TiSiC2 (P63mc, #186)
functional: PET-MAD-S 1.6 (machine-learned potential)
remark: without LO-TO splitting
top zone-centre optical mode: 825 cm⁻¹

MgSr (Pm-3m, #221)
functional: DFT-r2SCAN
remark: without LO-TO splitting
top zone-centre optical mode: 171 cm⁻¹

Co2RhIr (Cm, #8)
functional: PET-OMat-S (machine-learned potential)
remark: without LO-TO splitting
top zone-centre optical mode: 235 cm⁻¹

HfO2 (P42/nmc), -2% biaxial strain in the (001) plane
functional: PET-OMAD-S (machine-learned potential)
remark: without LO-TO splitting
top zone-centre optical mode: 698 cm⁻¹
experiment: unstrained HfO2 (P21/c): highest zone-centre phonon 773 cm⁻¹ (Raman scattering)

ScGaAl2O6 (R3)
functional: MACE-MPA-0 (machine-learned potential)
remark: without LO-TO splitting
top zone-centre optical mode: 684 cm⁻¹

NiReSb (F-43m, #216)
functional: RPBE
remark: without LO-TO splitting
top zone-centre optical mode: 197 cm⁻¹

Nb3TaC2N2 (Cm, #8)
functional: PET-OMat-S (machine-learned potential)
remark: without LO-TO splitting
top zone-centre optical mode: 692 cm⁻¹

α-quartz SiO2 (P3221), +0.75% uniaxial strain along [0001]
functional: DFT-PBEsol
remark: without LO-TO splitting
top zone-centre optical mode: 1142 cm⁻¹
experiment: unstrained SiO2 (P3221): highest zone-centre phonon 1157 cm⁻¹ (1.5 K, infrared reflectivity fit)

TiAl2BaO6 (R32, #155)
functional: DFT-PBE
remark: without LO-TO splitting
top zone-centre optical mode: 771 cm⁻¹

GeSe, sheet, +1.5% biaxial strain in its plane
functional: DFT-PBE
remark: without LO-TO splitting
top zone-centre optical mode: 235 cm⁻¹

Sn3CO8 (C2, #5)
functional: DFT-PBEsol
remark: without LO-TO splitting
top zone-centre optical mode: 1165 cm⁻¹

In3P2As (P3m1, #156)
functional: DFT-PBEsol
remark: without LO-TO splitting
top zone-centre optical mode: 321 cm⁻¹